Benchmark for HoAuGe (P63mc)

Volume
- calculated, GGA-PBE: 20.95 Å³/atom
- calculated, r²SCAN: 20.5 Å³/atom
- lab: 20.22 Å³/atom (diffraction)